Calculated properties

Si(111) with 1/3 ML each of As, H and Sb under +1.4% strain
functional: DFT (PBEsol)
remark: counted from the hydrogen-terminated face
added surface stress: 0.287 N/m

6-µm-thick zinc-blende BN drift layer with a doping concentration of 2×10¹⁵ cm⁻³
functional: VASP (PBE)
remark: an upper limit
log10 of the tunnelling current at breakdown: -20 A/cm²

PbPd5P [P4/mmm, No. 123]
functional: DFT (r2SCAN)
net magnetic moment: 0.00 μB per atom

YNaCs2Cl6 [Fm-3m, No. 225]
functional: hybrid DFT (HSE06)
calculated band gap: 6.52 eV

Ga2Hg5Te8(001) slab [P-4m2, No. 115]
functional: DFT (PBE)
surface energy: 0.02 J/m²

InHgPt2 [P4/mmm, No. 123]
functional: DFT (PBE)
density: 16.15 g/cm³
cohesive energy: 3.57 eV/atom
states at Fermi level: 0.30 per eV per atom

InYF6 [P-6, No. 174], start: r²SCAN
functional: GW (G₀W₀@r2SCAN)
calculated band gap: 8.96 eV

SrZnSi [P63/mmc]
functional: r2SCAN, from the Fermi surface
mean plasma frequency: 1.77 eV

ZnCN2 [I-42d, No. 122]
functional: DFT (r2SCAN)
calculated band gap: 3.86 eV
lab value: band gap = 4.32 eV (indirect gap)

AlRbO2 [I-42d, No. 122]
functional: DFT (r2SCAN)
hole self-trapping energy: 0.55 eV
depth of the self-trapped hole's level: 1.50 eV

PrRbS2 [R-3m, No. 166], phosphorus atom occupying a sulfur lattice site (PS)
functional: r2SCAN+rVV10
defect's Huang-Rhys factor: 20.0
room-temperature width of the emission band: 0.39 eV

ζ-Fe2N-type W2C(101) slab
functional: DFT (r2SCAN)
work function: 4.43 eV
lab value: W2C (phase not stated): work function = 4.58 eV (thermionic emission)

PaSi [Cmcm]
functional: DFT (r2SCAN)
density: 10.10 g/cm³
energy above competing phases: 42 meV/atom
cohesive energy: 5.98 eV/atom
states at Fermi level: 1.56 per eV per atom

Au(100)|MgO|MgO|MnO at −2% strain
functional: our DFT code (PBE)
work function: 3.50 eV
ordering energy: -52.4 meV
film's stress: -3.80 N/m
work of separation: 1.50 J/m²

SnLi2TeO6 [C2, No. 5]
functional: DFT (r2SCAN)
formation energy: -1.73 eV per atom

Co4Th4Na [Pmmn, No. 59]
functional: r2SCAN+rVV10
density: 9.99 g/cm³
cohesive energy: 5.29 eV/atom
states at Fermi level: 0.658 per eV per atom

BaZnTiSe4 [P4/nbm]
functional: r2SCAN+rVV10
density: 4.62 g/cm³
energy above competing phases: 47 meV/atom
cohesive energy: 4.26 eV/atom

H3CO–Si–O–Si–Cl dimers at +1.5% strain
functional: VASP (PBE, half hole)
O 1s shift: -0.31 eV
Si 2p shift of the right atom: 1.67 eV

HfScF7 [P42nm, No. 102]
functional: DFT (r2SCAN)
volume: 13.8 Å³ per atom

Ba4SbI5 [Immm, No. 71]
functional: hybrid DFT (HSE06)
calculated band gap: 1.96 eV

NeArAs4O6 [Cm, No. 8]
functional: vdW-DF3-opt2
net magnetic moment: 0.00 μB per atom

La2LuYO6 [P21/c]
functional: DFT (r2SCAN)
formation energy: -3.77 eV per atom

WMgO3(101) slab [P-1, No. 2]
functional: DFT (r2SCAN)
surface energy: 1.24 J/m²

Sc2CaS4 [Fd-3m, No. 227]
functional: DFT (r2SCAN)
density: 2.56 g/cm³
energy above competing phases: 75 meV/atom
cohesive energy: 5.34 eV/atom